Computed values

Within GGA-PBEsol, a slab model of the (110) surface of LaAu$_2$ (about 8 Å thick, with In for the outermost Au) is found to have a calculated E$_{gap}$ of 0.00 eV.

The (010) surface plane of Ge$_2$BiSbTe$_5$ in Cm, #8 (9.1 Å film) was studied in HSEsol (remark: doubtful), where its calculated E$_{gap}$ equals 0.50 eV.

As measured, bulk CrSb (P63/mmc) has a band gap of 0 eV (metallic, no gap). The (10$\bar{1}$0) surface plane of NiAs-type CrSb (13.7 Å film) was studied in r2SCAN+rVV10, where its calculated E$_{gap}$ equals 0.00 eV.

Within HSE06@PBE, Bi$_4$Sb$_4$Se$_5$STe$_6$ in Pm, #6 is found to have a calculated E$_{gap}$ of 0.36 eV.

The (0001) surface plane of beta-Ge$_3$N$_4$ (7.8 Å film) was studied in HSE06, where its calculated E$_{gap}$ equals 1.80 eV.

A 2D sheet of W$_2$MoS$_3$Se$_3$ in Cm, #8 (1 layer) was studied in GLLB-SC, where its calculated E$_{gap}$ equals 2.31 eV.

SnGeO$_4$ in P2$_1$/c, #14 was studied in HSE06@PBE, where its calculated E$_{gap}$ equals 1.97 eV.

In the lab, Bi2Te3 (rhombohedral tetradymite, R-3m) shows a band gap of 0.14 eV (film, 10 layers, 300 K, ARPES). Within PBE+D3(BJ), a sheet of Bi2Te3 in R-3m (3 layers) is found to have a calculated E$_{gap}$ of 0.45 eV.

Sc$_2$AlN$_3$ in C2/m, #12 was studied in GGA-PBEsol, where its calculated E$_{gap}$ equals 0.37 eV.

Within LDA, the (11$\bar{2}$0) surface plane of Ga$_2$NP in P3m1, #156 (5.3 Å film) is found to have a calculated E$_{gap}$ of 0.88 eV.

As measured, SnS0.75Se0.25 (alloy, orthorhombic, Pnma) has a smallest direct gap of 1.2 eV (film, UV-Vis transmission). Sn$_4$SeS$_3$ in Pm, #6 was studied in HSE06@PBE, where its calculated E$_{gap}$ equals 0.99 eV.

The (11$\bar{2}$0) surface plane of CoAg in R$\bar{3}$m, #166 (6.7 Å film) was studied in GGA-PBEsol, where its calculated E$_{gap}$ equals 0.00 eV.

In experiments on AlP (F-43m), the band gap is 2.42 eV (298 K). Within PBE+D3(BJ), zinc-blende AlP is found to have a calculated E$_{gap}$ of 1.66 eV.

Experimentally, Cd0.25Zn0.75S (alloy, P63mc) has a band gap of 3.2 eV (film, optical absorption). CdZn$_3$S$_4$ in Amm2, #38 was studied in HSE06+D3(BJ)-ATM, where its calculated E$_{gap}$ equals 3.05 eV.

As measured, Mo0.5W0.5Se2 (monolayer, P63/mmc) has an optical gap of 1.57 eV (monolayer, 300 K, photoluminescence). A 2D sheet of WMoSe$_4$ in Pmmn, #59 (2 layers) was studied in HSE06@PBE, where its calculated E$_{gap}$ equals 1.68 eV.

When Y2O3 (Ia-3) is measured, the band gap is 5.5 eV. Y$_2$O$_3$ in R$\bar{3}$c, #167 was studied in r²SCAN, where its calculated E$_{gap}$ equals 5.06 eV.

When bulk Cu (phase not stated) is measured, the band gap is 0 eV (a metal, no gap). The (0001) surface plane of 4H-Cu (6.2 Å film) was studied in MS2, where its calculated E$_{gap}$ equals 0.00 eV.

A 2D sheet of CrSBr was studied in GGA-PBEsol, where its calculated E$_{gap}$ equals 0.37 eV.

In the lab, bulk MgCl2 (R-3m) shows a band gap of 9.2 eV. Within TPSS, a 2D sheet of MgCl$_2$ in Pmma, #51 (2 layers) is found to have a calculated E$_{gap}$ of 4.85 eV.

Within PBE+SOC, Pb$_3$GeSn$_2$ in P3m1, #156 is found to have a calculated E$_{gap}$ of 0.00 eV.

The (11$\bar{2}$0) surface plane of ZnSiN$_2$ in P3m1, #156 (9.1 Å film) was studied in GGA-PBE, where its calculated E$_{gap}$ equals 1.10 eV.

The (11$\bar{2}$0) surface plane of Al$_2$CTe in R3m, #160 (7.2 Å film) was studied in HSE06, where its calculated E$_{gap}$ equals 1.49 eV.

Mg$_3$PAs in Cmme, #67 was studied in GGA-PBE, where its calculated E$_{gap}$ equals 0.46 eV.

CsRbKCrF$_6$ in F$\bar{4}$3m, #216 was studied in GGA-PBEsol, where its calculated E$_{gap}$ equals 2.35 eV.

Measurements on Ga0.25Al0.75As (alloy, F-43m) find a band gap of 2.0 eV (300 K, indirect, Schottky barrier photoresponse). Within GGA-PBEsol, Al$_3$GaAs$_4$ in P$\bar{4}$3m, #215 is found to have a calculated E$_{gap}$ of 1.05 eV.

In experiments on WSSe (P3m1), the optical gap is 1.89 eV (film, 1 layer, 4 K, reflectance contrast and photoluminescence). Within LDA, a 2D sheet of 2H-WSSe in P6$_3$mc, #186 (1 layer) is found to have a calculated E$_{gap}$ of 1.75 eV.

CdMgSSe in P3m1, #156 was studied in HSE06@PBE, where its calculated E$_{gap}$ equals 2.65 eV.

Experimentally, bulk ZnO (P63mc) has a band gap of 3.37 eV (powder, 10 K, photoluminescence). The (001) surface plane of rock-salt ZnO in Fm$\bar{3}$m, #225 (6.4 Å film) was studied in LDA (VWN), where its calculated E$_{gap}$ equals 0.76 eV.

Within GLLB-SC, MgZn2S3 in Cc is found to have a calculated E$_{gap}$ of 4.62 eV.

Measurements on bulk PbSeO3 (P21/m) find a band gap of 3.17 eV. Within rVV10, a 2D sheet of molybdomenite (PbSeO$_3$) (3 layers) is found to have a calculated E$_{gap}$ of 2.82 eV.

Within r²SCAN, a slab model of the (001) surface of W$_2$Mo$_5$ (about 10 Å thick ({411} on the underlying cubic axes), with Ru for the outermost Mo) is found to have a calculated E$_{gap}$ of 0.00 eV.

In experiments on bulk AlN (2H, P63mc), the band gap is 6.2 eV (300 K). Within PBE+D3(BJ), the (110) surface plane of rock-salt AlN (8.6 Å film) is found to have a calculated E$_{gap}$ of 1.01 eV.